Calculated properties

* TiInN2 (C2/m), +1% uniaxial strain along [010], other dimensions held: MACE-MPA-0 (machine-learned potential) energy relative to the unstrained cell 1.181 meV/atom, uniaxial stress, positive in tension 3.252 GPa
* β-SnSe (Cmcm), +1% biaxial strain in the (010) plane: rev-vdW-DF2 volume 27 Å³ per atom [experiment: unstrained SnSe (Fm-3m): volume 27.27 Å³/atom (diffraction)]
* Al2S3 (Cc, No. 9): DFT-PBEsol volume 21 Å³ per atom
* Li5VP2O9 (I4/mcm, No. 140), +0.5% isotropic strain within the (100) plane: DFT-PBE net moment 0.1 μB per atom
* Ru2Rh (C2/c, No. 15), -2.4% [001] uniaxial strain: PW91 density of states within about 0.2 eV of the Fermi level 0.878 states/eV per atom
* CaScNH2 (P-6m2, No. 187): PBE+D3(BJ) energy of formation -0.5 eV per atom
* β-Ti: DFT-r2SCAN volume 17 Å³ per atom [experiment: volume 17.68 Å³/atom (298 K, diffraction)]
* PbHgSeTe (P3m1, No. 156): PET-OMat-S (machine-learned potential) shear modulus (Hill average) 3.02 GPa, Young's modulus (Hill average) 8.76 GPa, elastic constant C11 38.84 GPa, elastic constant C12 25.39 GPa, elastic constant C13 26.21 GPa, elastic constant C33 36.57 GPa
* cubic BaF2 (Fm-3m): DFT-PBEsol density 4.967 g/cm³, mean distance to the nearest neighbour 2.670 Å, lattice constant a 6.166 Å, mean distance from the Ba site to its 8 nearest neighbours 2.670 Å [experiment: density 4.83 g/cm³ (293 K), a = 6.2 Å (fluorite type)]
* ordered Cd0.5Zn0.5SiO3 (R3, No. 146), +3% isotropic strain within the (0001) plane: PBE+D3(BJ) mean electron mass 0.28 electron masses
* MnFeCoNi9 (P4mm): PET-OMat-S (machine-learned potential) bulk modulus 175 GPa
* DyLaNi2C4 (Amm2, No. 38): SevenNet-l3i5 (machine-learned potential) shear modulus (Hill average) 58.83 GPa, Young's modulus (Hill average) 155.7 GPa